HSE06@PBE gives NaSbTe2 in P3m1 a calculated VBM–CBM gap of 0.68 eV. When NaSbTe2 (alloy, Fm-3m) is measured, the band gap is 0.47 eV.

r2SCAN+D3(BJ) predicts that a sheet of MoW2S6 in Cm (1 layer) has a calculated VBM–CBM gap of 1.81 eV.

PBE predicts that monoclinic ScAlN2 in #8 has a calculated VBM–CBM gap of 2.88 eV.

LDA predicts that rhombohedral ZrTiC2(11-20) surface in #166 (6.4 Å thick layer) has a calculated VBM–CBM gap of 0.00 eV.

LDA gives a freestanding sheet of Ge8S2Te5Se a calculated VBM–CBM gap of 0.60 eV.

HSEsol predicts that marcasite-type RuSb2(100) surface in #58 (6.0 Å thick layer) (remark: doubtful: the step to a band edge, which was taken from another method's bands, may not hold here) has a calculated VBM–CBM gap of 0.00 eV. When bulk RuSb2 (marcasite, Pnnm) is measured, the band gap is 0.29 eV (single crystal, electrical resistivity).

LDA gives rhombohedral AgHF2(11-20) surface in #166 (3.7 Å thick layer) a calculated VBM–CBM gap of 2.26 eV.

optB88-vdW gives a freestanding sheet of CdGeBr6 a calculated VBM–CBM gap of 1.50 eV.